DFT results

Ru2PtAgAl4 (R-3m); PBE; density ρ: 8.895 g/cm3; average nearest-neighbor distance: 2.613 Å; lattice parameter a: 4.323 Å; unit cell dimension c: 21.21 Å; ⟨d⟩ from the Pt site to its 8 NNs: 2.629 Å
CaCo$_{10}$Ti (P6/mmm, no. 191); PBE (remark: doubtful); ΔH$_f$: 0.1 eV/atom
AgBaNaSe$_4$Sn (C2, no. 5), at 4 gigapascals; PBE (remark: doubtful; without LO-TO splitting); highest optical phonon frequency at Γ: 245 1/cm
As$_3$CdCsO$_6$ (R3, no. 146); GW (G0W0 from PBE); calculated E$_g$ (direct): 4.375 eV
FeCoSi4 (R-3m), -2.4% biaxial strain in the (0001) plane; LDA; N(E) within ~0.2 eV of E$_F$: 0.581 states/eV per atom
BiClHg$_2$ (R3m, no. 160), at 1 gigapascals; PBE; V/N: 36 A^3/atom
BrCrS, 2D sheet, in-plane uniaxial ε = +2.4%, ⊥ shortest lattice translation, other dimensions kept constant; PBE; electron affinity (EA): 5.5 eV
CNTaTi (R3m, no. 160); rev-vdW-DF2; ΔH$_f$: -1.2 eV/atom
ordered Zr$_{0.75}$Ti$_{0.25}$Se$_2$ (P$\bar{4}$3m, no. 215); MACE-MPA-0 (machine-learned potential) (remark: without LO-TO splitting); highest optical phonon frequency at Γ: 238 1/cm
ordered Cd$_{0.2}$Zn$_{0.8}$S (P3m1, no. 156), +1% (0001) biaxial strain; r²SCAN; calculated energy band gap: 2.0 eV; vs observed: Cd0.2Zn0.8S (alloy, F-43m): band gap 3.25 eV (film, 190 nm, optical absorption)
CaO$_6$SrTi$_2$ (P4/mmm, no. 123); PBEsol; calculated E$_g$ (direct): 1.894 eV
Al$_2$CoRu (P4/mmm, no. 123), uniaxial [110] strain of +2%; PBEsol; mean transverse strain ε$_{trans}$: -0.580 %
NSeTa (P2$_1$/c, no. 14); MACE-MPA-0 (machine-learned potential); bulk modulus K: 124 GPa
zinc blende GaP; LDA; V/N: 20 A^3/atom; vs observed: volume 20.24 Å³/atom (diffraction)
CGe$_2$Sn$_3$ (I$\bar{4}$m2, no. 119); PET-OMAD-S (machine-learned potential); V/N: 24 A^3/atom
BaO$_6$SrZr$_2$ (Amm2, no. 38); PBEsol; V/N: 14 A^3/atom